As measured, ZnS (F-43m) has a highest zone-centre phonon of 278 cm⁻¹ (at 16 K, by Raman scattering). We ran PBEsol on 4H-ZnS (remark: without LO-TO splitting) and found that its highest zone-center phonon is 338 cm-1. We ran r2SCAN on Zr6Ta3Ir2Rh (Cmmm) (+1.5% biaxial strain in the (100) plane) (remark: without LO-TO splitting) and found that its highest zone-center phonon is 209 cm-1. We ran r2SCAN on SrAuAs (No. 194) (remark: without LO-TO splitting) and found that its highest zone-center phonon is 158 cm-1. When SrInGeH (No. 156) is calculated with HISS (remark: without LO-TO splitting), the highest zone-center phonon is 1127 cm-1. We ran rVV10 on AlCl3 (No. 148) (pressurized to 6 GPa) (remark: without LO-TO splitting) and found that its highest zone-center phonon is 445 cm-1. We ran PBEsol on CaSn2 (No. 63) (remark: without LO-TO splitting) and found that its highest zone-center phonon is 203 cm-1. We ran MACE-MPA-0 (machine-learned potential) on TaZrCGe (No. 187) (remark: without LO-TO splitting) and found that its highest zone-center phonon is 507 cm-1. We ran PET-OMAD-S (machine-learned potential) on VW2CN2 (No. 38) (remark: without LO-TO splitting) and found that its highest zone-center phonon is 692 cm-1. We ran r2SCAN on ordered In0.4Al0.6N (No. 160) (pressurized to 5 GPa) (remark: without LO-TO splitting) and found that its highest zone-center phonon is 874 cm-1. We ran HSE06 on ordered InP0.75Sb0.25 (No. 25) (constrained to the In4As3Sb lattice) (remark: without LO-TO splitting) and found that its highest zone-center phonon is 295 cm-1. Measurements on unstrained SiS2 (bulk chain structure of edge-sharing tetrahedra, Ibam) find a highest zone-centre phonon of 630 cm⁻¹ (Raman). When orthorhombic SiS2 (uniaxial strain ∥ [100]: +1.5%) is calculated with rVV10 (remark: doubtful: it relaxed to a cell whose proportions differ from the given one's by over 8%; without LO-TO splitting), the highest zone-center phonon is 589 cm-1. We ran LDA on Zr2TiNi (No. 123) (remark: without LO-TO splitting) and found that its highest zone-center phonon is 258 cm-1. We ran MACE-MPA-0+D3(BJ) (machine-learned potential) on AgCu3O2 (P2) (remark: without LO-TO splitting) and found that its highest zone-center phonon is 635 cm-1. When ZrPt2S2Te4 (No. 156) is calculated with r²SCAN+rVV10 (remark: without LO-TO splitting), the highest zone-center phonon is 300 cm-1. In the lab, unstrained Ge (diamond, Fd-3m) shows a highest zone-centre phonon of 300.7 cm⁻¹ (single crystal, 298 K, Raman scattering). We ran GFN1-xTB (tight binding) on 4H-Ge (biaxial ε_∥ = +3.6%, (11-20) plane) (remark: without LO-TO splitting) and found that its highest zone-center phonon is 222 cm-1. When Nb2Co3Cu (No. 166) is calculated with r2SCAN (remark: doubtful: the cells may be in different spin or electronic states, so their differences needn't come from the stated change; without LO-TO splitting), the highest zone-center phonon is 381 cm-1.